Simulation summary

When the (110) surface plane of Ni₂CuZn₃ (space group P4/mmm) (7.6 Å thick layer) is calculated with GGA-PBEsol, the workfunction is 4.65 eV. We ran GGA-PBE on the point defect Ta_{Ti} in TiSi (space group Cmmm) (site fraction 1/16) and found that its density of states within about 0.4 eV of the Fermi energy is 0.582 states/eV per atom. We ran GGA-PBE on Rb₃Mn₂Cl₇ (space group I4/mmm) and found that its a-axis length is 5.114 Å and its lattice parameter c is 26.45 Å. Experiment gives it a = 5.089, c = 26.146 Å (diffraction). We ran WC on the point defect Te_{Se} in Mg₃S₂Se (space group P3̄m1) (site fraction 1/4) (remark: doubtful: it includes the strain energy of another functional's geometry) and found that its substitutional energy is 1.47 eV. When the (001) surface plane of γ-SnF₂ (space group P4₁2₁2) (10.2 Å thick layer) is calculated with GGA-PBEsol, the ionisation energy is 5.46 eV. We ran LDA on the (110) surface plane of Ti₂CrN₃ (space group I4/mmm) (8.4 Å thick layer) and found that its workfunction is 3.64 eV. We ran PBEsol+D3 on the (100) surface plane of In₃P₂As (space group I4̄m2) (6.4 Å thick layer) (remark: doubtful: it includes the strain energy of another functional's geometry) and found that its surface energy γ is 0.84 J/m². When the point defect Si_{As} in Na₃AsS₄ (space group I4̄3m) (site fraction 1/4) is calculated with GGA-PBE, the substitutional energy is -1.19 eV. When the (0001) surface plane of beta-Si₃N₄ (5.9 Å thick layer) is calculated with HSE06@PBE, the calculated energy gap is 3.57 eV. Experiment gives bulk Si3N4 (amorphous) a band gap of 5.0 eV (298 K). When Hf₃S₃Te₂Se (space group C2/m) is calculated with LDA (remark: doubtful: it includes the strain energy of another functional's geometry), the E_f is -1.32 eV/atom. When the (111) surface plane of fluorite-type SrCl₂ (space group Fm3̄m) (4.0 Å thick layer) is calculated with GGA-PBEsol, the calculated min. direct gap is 5.232 eV. In the lab, bulk SrCl2 (Fm-3m) shows a band gap of 7.5 eV (Cl K and L2). We ran LDA on a neutral N interstitial in Sn3Ge3N8 (space group R-3m) (28-atom cell, from the pure elements) (remark: doubtful: it includes the strain energy of another functional's geometry) and found that its formation energy is 2.75 eV.